DFT-HSE06 predicts that Al3BAs4(11-20) surface (R3m) (d_slab = 3.8 Å) has an electron affinity of 3.6 eV.

PET-OMat-S+D3(BJ) (machine-learned potential) gives Cd2AlGa3Se8 (C2) a shear modulus (Hill average) of 20.39 GPa, a Young's modulus (Hill average) of 51.87 GPa, a highest zone-centre vibration of the computed cell of 368.6 cm⁻¹, an energy of mixing from CdGa2Se4 and CdAl2Se4 in the I-4 structure of 0.026 meV/atom, a Poisson's ratio (Hill average) of 0.272 and a longitudinal speed of sound in a polycrystal of 3.579 km/s.

optB88-vdW predicts that PdSi(001) surface (P2_13) (d_slab = 7.3 Å) (remark: doubtful: it includes the strain energy of another functional's geometry) has a surface energy of 0.7 J/m².

PBE+D3(BJ) gives a sheet of VNbS4 (Pm) (1-layer) a cleavage energy of 0.6 J/m².

PBE0@PBE gives ordered In0.5Al0.5N (P3m1) a calculated widest gap near the Fermi level of 2.702 eV and a calculated gap between filled and empty levels of 2.702 eV. Experimentally, In0.5Al0.5N (alloy, wurtzite, P63mc) has an optical gap of 2.56 eV (film, sputtered on sapphire, degenerate n-type 10^20-10^21 cm-3, Burstein-Moss shifted).

PBE0@PBE predicts that a sheet of In6Se5S (Cm) (1-layer) (remark: doubtful) has an electron affinity of 3.9 eV.

DFT-r2SCAN gives ZrTiPd2Sn2 (P-4m2) a density of 7.926 g/cm³, a mean distance to the nearest neighbour of 2.708 Å, a mean distance from Ti to its 4 nearest neighbours of 2.690 Å and a mean distance from Zr to its 4 nearest neighbours of 2.744 Å.

Stillinger-Weber (force field) gives HgZnSSe (R3m) an elastic constant C44 of 25.63 GPa.

DFT-PBE predicts that GeSiCSn(11-20) surface (R3m) (d_slab = 7.5 Å) has an electron affinity of 4.3 eV.

DFT (LDA) gives Zn3S2Se (Cc) a shortest distance between two atoms of 2.285 Å.

DFT-r2SCAN gives a neutral Li vacancy (site 1 of 2) in Li2ZrTeO6 (R3) (40-atom cell) a mean outward shift of the defect site's first shell of neighbours of 0.122 Å and a largest shift of a host atom of 0.129 Å.

PET-OMat-S (machine-learned potential) gives a neutral S monovacancy (V_{S}) (next to 4 Pb and 2 Sn) in SnPb3S4 (Cmmm) (32-site supercell, all Δμ = 0 relative to the elemental phases) a formation energy of 2.0 eV.

DFT-PBE predicts that a substitutional N impurity at the B site (N_{B}) in YB2C2 (C2/m) (1 in every 12 substituted) has a lattice constant a of 7.516 Å, a lattice constant b of 7.500 Å, a lattice constant c of 3.629 Å, a mean distance from the doped site to its 3 nearest neighbours of 1.538 Å and a change in volume per atom of -0.090 %.

MACE-MPA-0 (machine-learned potential) predicts that YSc4N5 (I4/m) has an elastic constant C44 of 156.9 GPa, a Poisson's ratio (Hill average) of 0.175, a longitudinal speed of sound in a polycrystal of 9.016 km/s, a transverse speed of sound in a polycrystal of 5.658 km/s and an elastic Debye temperature of 804.7 K.

DFT-PBEsol predicts that a substitutional Sb impurity at the Cu site (Sb_{Cu}) in CuCr2Se4 (I4_1/amd) (1 in every 4 substituted) has a lattice constant a of 7.360 Å, a lattice constant c of 10.40 Å, a mean distance from the doped site to its 4 nearest neighbours of 2.647 Å and a change in volume per atom of 5.474 %.

DFT (LDA) predicts that Sc2Al(10-10) surface (P6_3/mmc) (d_slab = 12.6 Å) has a work function of 3.3 eV.

DFT-PBE predicts that zinc-blende CdSe(110) surface (F-43m) (d_slab = 10.9 Å) has a mean distance to the nearest neighbour of 2.635 Å, a distance between the film's outermost nuclei of 9.101 Å and a shortest distance between two atoms of 2.606 Å.

rev-vdW-DF2 gives a substitutional Ga impurity at the Sn site (Ga_{Sn}) in α-SnS (25% Ga-doped) a lattice constant a of 10.73 Å, a lattice constant b of 3.774 Å, a lattice constant c of 4.657 Å, a mean distance from the doped site to its 3 nearest neighbours of 2.433 Å and a change in volume per atom of -4.127 %.

DFT-PBEsol predicts that a neutral Hf vacancy in anatase HfO2 (I41/amd) (30-atom cell) has a net spin moment of the cell of 4 μB and a largest spin moment on one atom of 0.604 μB.

DFT-r2SCAN predicts that double perovskite Sr2MgWO6(100) surface (I4/m) (d_slab = 5.5 Å) has an electron affinity of 1.9 eV.

SevenNet-l3i5 (machine-learned potential) predicts that SnGe2N4 (P21/m) has a shear modulus (Hill average) of 50.71 GPa, a Young's modulus (Hill average) of 136.3 GPa, a highest zone-centre vibration of the computed cell of 837.7 cm⁻¹ and an energy of mixing from Sn3N4 and Ge3N4 in the P63/m structure of 29.75 meV/atom.

DFT (LDA) predicts that ZrB12 (Fm-3m) has a density of states within about 0.4 eV of the Fermi level of 0.100 states/eV per atom.

DFT-PBEsol gives the (11-20) surface of alpha-alane (AlH3) (d_slab = 6.6 Å) a calculated band gap of 2.2 eV. In experiments on bulk AlH3 (R-3c), the optical gap is 3.72 eV (powder, UV-vis diffuse reflectance absorption edge).

SevenNet-l3i5 (machine-learned potential) gives Ba2BiTaO6 (C2/m) a volume of 16 Å³ per atom.